When tetragonal LiLaNb₂O₇ (space group #119) is calculated with LDA, the computed band gap is 1.55 eV.

When trigonal Ga₂PAs (space group #156) ((101̄0) plane strained biaxially by -1%) is calculated with GW (G0W0@PBE), the computed band gap is 1.49 eV. When unstrained Ga2PAs (alloy, F-43m) is measured, the band gap is 2.0 eV (300 K).

We ran HSE06@PBE on MgZnB4C4 (space group P2/m) and found that its computed band gap is 1.42 eV.

We ran r²SCAN on hexagonal HfCrN₂ (space group #174) (remark: not the ground state; doubtful) and found that its computed band gap is 0.00 eV.

We ran LDA on rhombohedral CsGa₇ (space group #166) and found that its computed band gap is 0.00 eV.

We ran GW (G0W0@PBE) on zinc-blende silicon carbide (+1.2% [001]/[110] shear strain) and found that its computed band gap is 2.18 eV. In the lab, unstrained SiC (3C, F-43m) shows a band gap of 2.2 eV (298 K).

When rock-salt KCl (space group Fm-3m) is calculated with HSE06@PBE, the computed band gap is 6.55 eV. In the lab, it shows a band gap of 8.7 eV.

When tetragonal CuAsS₂ (space group #115) (cell parameters taken from CuAsSe₂) is calculated with LDA, the computed band gap is 0.00 eV.

We ran HSE06 on orthorhombic VNF (space group #65) (remark: not the ground state) and found that its computed band gap is 0.00 eV.

When orthorhombic W₂MoSi₆ (space group #21) ((001) plane strained biaxially by +1.5%) is calculated with HSEsol, the computed band gap is 0.30 eV.

We ran LDA on orthorhombic TiSi₂O₆ (space group #21) (cell parameters taken from GeSi₂O₆) and found that its computed band gap is 4.48 eV.

When cubic KLaHfTiO₆ (space group #216) is calculated with PBEsol, the computed band gap is 2.34 eV.